DFT results

According to DFT (r2SCAN), MnCoGe (P6_3mc) (remark: the magnetic order is undecided) has a largest site-resolved magnetic moment of 3.54 Bohr magnetons, a net magnetization of 0.00 T, an absolute spin polarisation at the Fermi level of 0.00 % and an energetic preference for ferromagnetism over the lowest-lying alternative ordering of -1.3 meV per magnetic atom. Experimentally, MnCoGe (Pnma) has a net moment of 1.29 μB/atom. Experimentally, MnCoGe (hexagonal Ni2In-type, P63/mmc) has an ordered moment of 2.4 μB (for Mn, NMR).

According to r2SCAN+rVV10, BiMnRhSe4 (C2/m) has a largest site-resolved magnetic moment of 4.27 Bohr magnetons, a net magnetization of 0.00 T and an energetic preference for ferromagnetism over the lowest-lying alternative ordering of -25 meV per magnetic atom.

According to DFT (r2SCAN), LaCd2 (P6/mmm) (remark: the magnetic order is undecided) has a largest site-resolved magnetic moment of 0.12 Bohr magnetons, a net magnetization of 0.00 T, an absolute spin polarisation at the Fermi level of 0.00 % and an energetic preference for ferromagnetism over the lowest-lying alternative ordering of -3 meV per magnetic atom.

At the DFT-PBEsol level, Ti4MnNi3Pb2Sb2 (Cmm2) (remark: the magnetic order is undecided) shows a largest site-resolved magnetic moment of 0.99 Bohr magnetons, a net magnetization of 0.00 T, an absolute spin polarisation at the Fermi level of 0.00 % and an energetic preference for ferromagnetism over the lowest-lying alternative ordering of -3 meV per magnetic atom.

According to r2SCAN+rVV10, Mn2WGa (Fm-3m) has a largest site-resolved magnetic moment of 3.23 Bohr magnetons, a net magnetization of 1.09 T, an absolute spin polarisation at the Fermi level of 12 % and an energetic preference for ferromagnetism over the lowest-lying alternative ordering of 93.6 meV per magnetic atom.

According to r2SCAN+U, TiTaO4 (P-1) (remark: the magnetic order is undecided) has a largest site-resolved magnetic moment of 0.68 Bohr magnetons, a net magnetization of 0.15 T and an energetic preference for ferromagnetism over the lowest-lying alternative ordering of 0.0 meV per magnetic atom.

At the r2SCAN+rVV10 level, PtTi2Te4 (C2/m) (remark: the magnetic order is undecided) shows a largest site-resolved magnetic moment of 0.31 Bohr magnetons, a net magnetization of 0.01 T, an absolute spin polarisation at the Fermi level of 53 % and an energetic preference for ferromagnetism over the lowest-lying alternative ordering of 0.0 meV per magnetic atom.

At the r2SCAN+U level, CoGaNbO6 (P2_12_12_1) shows a largest site-resolved magnetic moment of 1.10 Bohr magnetons, a net magnetization of 0.00 T and an energetic preference for ferromagnetism over the lowest-lying alternative ordering of -9 meV per magnetic atom.

At the DFT (r2SCAN) level, TiTa2AgZnSn2Ge (P4mm) shows a largest site-resolved magnetic moment of 0.67 Bohr magnetons, a net magnetization of 0.00 T, an absolute spin polarisation at the Fermi level of 0.00 % and an energetic preference for ferromagnetism over the lowest-lying alternative ordering of -14 meV per magnetic atom.

At the DFT (r2SCAN) level, Mo3BN5 (P1) shows a largest site-resolved magnetic moment of 0.62 Bohr magnetons, a net magnetization of 0.01 T and an absolute spin polarisation at the Fermi level of 8 %.

According to r2SCAN+rVV10, SnIrO4 (P2_1/c) has a largest site-resolved magnetic moment of 0.19 Bohr magnetons, a net magnetization of 0.00 T, an absolute spin polarisation at the Fermi level of 0.00 % and an energetic preference for ferromagnetism over the lowest-lying alternative ordering of -5 meV per magnetic atom.

At the DFT-PBEsol level, Ti3VRu4Os4Ge4 (P-43m) shows a largest site-resolved magnetic moment of 0.83 Bohr magnetons, a net magnetization of 0.05 T, an absolute spin polarisation at the Fermi level of 71 % and an energetic preference for ferromagnetism over the lowest-lying alternative ordering of 10 meV per magnetic atom.

According to DFT (r2SCAN), MgFe2O4 (R-3m) has a largest site-resolved magnetic moment of 3.52 Bohr magnetons, a net magnetization of 0.00 T and an energetic preference for ferromagnetism over the lowest-lying alternative ordering of -266 meV per magnetic atom. Experiment gives MgFe2O4 (Fd-3m) a saturation magnetisation of 0.145 T (depends on heat treatment). Experiment gives MgFe2O4 (spinel, Fd-3m) an ordered moment of 3.89 μB (for Fe, Fe3+ on tetrahedral A site, 14 mol% Mg on A sites, neutron diffraction).

At the DFT (r2SCAN) level, ScCr2N2 (R-3m) shows a largest site-resolved magnetic moment of 2.35 Bohr magnetons, a net magnetization of 0.00 T, an absolute spin polarisation at the Fermi level of 0.00 % and an energetic preference for ferromagnetism over the lowest-lying alternative ordering of -293 meV per magnetic atom.

According to r2SCAN+U, SrFeSiO4 (Pnma) (remark: the magnetic order is undecided) has a largest site-resolved magnetic moment of 3.53 Bohr magnetons, a net magnetization of 0.00 T and an energetic preference for ferromagnetism over the lowest-lying alternative ordering of -0.7 meV per magnetic atom.

At the r2SCAN+U level, NiIn2O4 (Imma) shows a largest site-resolved magnetic moment of 1.71 Bohr magnetons, a net magnetization of 0.00 T and an energetic preference for ferromagnetism over the lowest-lying alternative ordering of -6 meV per magnetic atom.

At the r2SCAN+U+rVV10 level, Ni2Fe6O9(TeO3)2 (R32) shows a largest site-resolved magnetic moment of 3.88 Bohr magnetons, a net magnetization of 0.00 T and an energetic preference for ferromagnetism over the lowest-lying alternative ordering of -192 meV per magnetic atom.

At the DFT (r2SCAN) level, La2MnCd2P4 (P2_1/m) shows a largest site-resolved magnetic moment of 3.92 Bohr magnetons, a net magnetization of 0.00 T, an absolute spin polarisation at the Fermi level of 95 % and an energetic preference for ferromagnetism over the lowest-lying alternative ordering of -175 meV per magnetic atom.

At the r2SCAN+U level, Fr2BiCu3F11 (Pm) (remark: the magnetic order is undecided) shows a largest site-resolved magnetic moment of 0.80 Bohr magnetons, a net magnetization of 0.00 T and an energetic preference for ferromagnetism over the lowest-lying alternative ordering of -14 meV per magnetic atom.

According to r2SCAN+rVV10, MnIrGe (P6_3/mmc) has a largest site-resolved magnetic moment of 3.80 Bohr magnetons, a net magnetization of 0.00 T, an absolute spin polarisation at the Fermi level of 0.00 % and an energetic preference for ferromagnetism over the lowest-lying alternative ordering of -12 meV per magnetic atom.

According to DFT (r2SCAN), Nb6Fe7Al16 (Fm-3m) has a largest site-resolved magnetic moment of 2.12 Bohr magnetons, a net magnetization of 0.08 T, an absolute spin polarisation at the Fermi level of 21 % and an energetic preference for ferromagnetism over the lowest-lying alternative ordering of -107 meV per magnetic atom.

At the r2SCAN+U level, Zn2Ni2O5 (P-1) (remark: the magnetic order is undecided) shows a largest site-resolved magnetic moment of 1.09 Bohr magnetons, a net magnetization of 0.26 T, an absolute spin polarisation at the Fermi level of 100 % and an energetic preference for ferromagnetism over the lowest-lying alternative ordering of 0.0 meV per magnetic atom.

According to DFT (r2SCAN), Co6NiPd (Fm-3m) has a largest site-resolved magnetic moment of 2.04 Bohr magnetons, a net magnetization of 1.59 T, an absolute spin polarisation at the Fermi level of 65 % and an energetic preference for ferromagnetism over the lowest-lying alternative ordering of 172 meV per magnetic atom.

At the DFT (r2SCAN) level, BaMnTaN3 (Cc) shows a largest site-resolved magnetic moment of 3.73 Bohr magnetons, a net magnetization of 0.00 T and an energetic preference for ferromagnetism over the lowest-lying alternative ordering of -107 meV per magnetic atom.

At the DFT (r2SCAN) level, Cu2ZrO3 (P-1) shows a largest site-resolved magnetic moment of 0.59 Bohr magnetons, a net magnetization of 0.00 T, an absolute spin polarisation at the Fermi level of 0.00 % and an energetic preference for ferromagnetism over the lowest-lying alternative ordering of -10 meV per magnetic atom.

According to DFT (r2SCAN), Y3MgSn2 (Pmn2_1) has a largest site-resolved magnetic moment of 0.29 Bohr magnetons, a net magnetization of 0.15 T, an absolute spin polarisation at the Fermi level of 0.00 % and an energetic preference for ferromagnetism over the lowest-lying alternative ordering of 12 meV per magnetic atom.

According to DFT (r2SCAN), SrCrCoPdP3 (P2_1/m) has a largest site-resolved magnetic moment of 2.86 Bohr magnetons, a net magnetization of 0.32 T, an absolute spin polarisation at the Fermi level of 55 % and an energetic preference for ferromagnetism over the lowest-lying alternative ordering of 26.4 meV per magnetic atom.

According to DFT (r2SCAN), Ti2FeCoSi (P1) (remark: the magnetic order is undecided) has a largest site-resolved magnetic moment of 2.32 Bohr magnetons, a net magnetization of 0.37 T, an absolute spin polarisation at the Fermi level of 14 % and an energetic preference for ferromagnetism over the lowest-lying alternative ordering of 3 meV per magnetic atom.

At the r2SCAN+U+rVV10 level, TiW2O7 (Pc) shows a largest site-resolved magnetic moment of 0.87 Bohr magnetons and a net magnetization of 0.00 T.

According to DFT (r2SCAN), Sr3VSb3 (Pnma) has a largest site-resolved magnetic moment of 2.22 Bohr magnetons, a net magnetization of 0.10 T, an absolute spin polarisation at the Fermi level of 100 % and an energetic preference for ferromagnetism over the lowest-lying alternative ordering of 8 meV per magnetic atom.

At the DFT (r2SCAN) level, Ni3Mo2N4 (R-3m) shows a largest site-resolved magnetic moment of 1.39 Bohr magnetons, a net magnetization of 0.00 T, an absolute spin polarisation at the Fermi level of 0.00 % and an energetic preference for ferromagnetism over the lowest-lying alternative ordering of -55 meV per magnetic atom.

At the DFT (r2SCAN) level, Rb6Ba4Ni5Ir5O30 (R-3m) shows a largest site-resolved magnetic moment of 1.67 Bohr magnetons, a net magnetization of 0.09 T, an absolute spin polarisation at the Fermi level of 68 % and an energetic preference for ferromagnetism over the lowest-lying alternative ordering of -26 meV per magnetic atom.